compound & symmetry & system & method & remark & result & expt. \\
\hline
wurtzite MgSe & P63mc & - & MS2 & - & hole effective mass (harmonic mean over directions) 0.641 mₑ & - \\
B$_{2}$AsSb & R3m, no. 160 & +3% uniaxial strain along [0001], other dimensions held & LDA & - & hole effective mass (harmonic mean over directions) 0.240 mₑ; total energy per atom referenced to zero strain 12.23 meV/atom; applied uniaxial stress (σ > 0 for tension) 8.267 GPa & - \\
LiI & Fm-3m & +0.75% biaxial strain in the (001) plane & PBE & - & hole effective mass (harmonic mean over directions) 0.801 mₑ & - \\
B1 MgO & - & - & PBE & - & hole effective mass (harmonic mean over directions) 0.837 mₑ; isotropic shear modulus μ (Hill approximation) 120.5 GPa; VRH-averaged elastic modulus E 286.3 GPa; elastic tensor component C$_{11}$ 276.5 GPa; elastic tensor component C$_{12}$ 91.17 GPa & shear modulus = 130.3 GPa (rock salt, single crystal, 300 K, Brillouin light scattering with XRD), Young's modulus = 303.4 GPa (ceramic), C11 = 294 GPa (periclase, single crystal, 298 K), C12 = 95.4 GPa (rocksalt, single crystal, Brillouin scattering) \\
TiCoBi & F-43m & - & PBEsol & - & hole effective mass (harmonic mean over directions) 0.667 mₑ; isotropic shear modulus μ (Hill approximation) 59.84 GPa; VRH-averaged elastic modulus E 156.8 GPa; elastic tensor component C$_{11}$ 247.1 GPa; elastic tensor component C$_{12}$ 83.28 GPa & - \\
In$_{2}$AlAs$_{3}$ & Imm2, no. 44 & - & PBEsol & doubtful: the gap is so narrow that the bands may be inverted & hole effective mass (harmonic mean over directions) 0.061 mₑ & - \\
cristobalite-like BPO$_{4}$ & - & - & mBJ & - & hole effective mass (harmonic mean over directions) 4.978 mₑ & - \\
β-HGaO$_{2}$ & Pmn2$_{1}$, no. 31 & - & PBEsol & doubtful & hole effective mass (harmonic mean over directions) 2.421 mₑ & - \\
TiSiC$_{2}$ & R3m, no. 160 & - & PBE & - & hole effective mass (harmonic mean over directions) 1.408 mₑ & - \\
zincite (ZnO) & - & +0.75% biaxial strain in the (0001) plane & PW91 & - & hole effective mass (harmonic mean over directions) 0.451 mₑ & unstrained ZnO (wurtzite, P63mc): hole mass = 0.59 m_e (single value) \\
HgZn$_{2}$S$_{3}$ & I$\bar{4}$m2, no. 119 & - & GLLB-SC & - & hole effective mass (harmonic mean over directions) 0.343 mₑ & - \\
bromellite (BeO) & - & - & LDA & - & hole effective mass (harmonic mean over directions) 1.042 mₑ & - \\
half-Heusler TiNiSi & - & - & LDA & - & hole effective mass (harmonic mean over directions) 1.174 mₑ; isotropic shear modulus μ (Hill approximation) 105.7 GPa; VRH-averaged elastic modulus E 266.1 GPa; elastic tensor component C$_{11}$ 309.6 GPa; elastic tensor component C$_{12}$ 120.4 GPa & - \\
K$_{3}$Li$_{5}$S$_{4}$ & P$\bar{4}$3m, no. 215 & - & PBEsol & doubtful & hole effective mass (harmonic mean over directions) 4.740 mₑ & - \\
CdCl2-type CdBr$_{2}$ & - & - & PBE+D3(BJ) & doubtful & hole effective mass (harmonic mean over directions) 1.205 mₑ & - \\
3C-SiC & F-43m & at 3 GPa & LDA & - & hole effective mass (harmonic mean over directions) 0.504 mₑ & SiC (3C, F-43m) at ambient pressure: hole mass = 0.45 m_e \\
Al$_{2}$PAs & P3m1, no. 156 & - & r2SCAN & - & hole effective mass (harmonic mean over directions) 0.362 mₑ & - \\
ScAlN$_{2}$ & P$\bar{4}$m2, no. 115 & +0.75% biaxial strain in the (100) plane & GLLB-SC & - & hole effective mass (harmonic mean over directions) 2.496 mₑ & - \\
MgCdTe2 & P-4m2 & - & LDA & - & hole effective mass (harmonic mean over directions) 0.254 mₑ & - \\
YScIn$_{2}$N$_{4}$ & P4mm, no. 99 & - & LDA & - & hole effective mass (harmonic mean over directions) 0.752 mₑ & - \\
otavite (CdCO$_{3}$) & R$\bar{3}$c, no. 167 & - & PBEsol & - & hole effective mass (harmonic mean over directions) 1.615 mₑ; isotropic shear modulus μ (Hill approximation) 34.23 GPa; VRH-averaged elastic modulus E 92.43 GPa; elastic tensor component C$_{11}$ 186.6 GPa; elastic tensor component C$_{12}$ 98.97 GPa; elastic tensor component C$_{13}$ 78.70 GPa & - \\
cristobalite-type BAsO$_{4}$ & I$\bar{4}$, no. 82 & at 2.5 GPa & vdW-DF-cx & doubtful & hole effective mass (harmonic mean over directions) 3.284 mₑ & - \\
KNa$_{3}$O$_{2}$ & Pn$\bar{3}$m, no. 224 & - & PBE & doubtful & hole effective mass (harmonic mean over directions) 5.054 mₑ & - \\
zinc-blende BP & F-43m & -0.75% biaxial strain in the (110) plane & PBEsol & - & hole effective mass (harmonic mean over directions) 0.279 mₑ; isotropic shear modulus μ (Hill approximation) 166.2 GPa; VRH-averaged elastic modulus E 380.1 GPa; total energy per atom referenced to zero strain 1.837 meV/atom; average in-plane normal stress (+ tensile, − compressive) -3.383 GPa & unstrained BP (F-43m): shear modulus = 136 GPa, Young's modulus = 324 GPa \\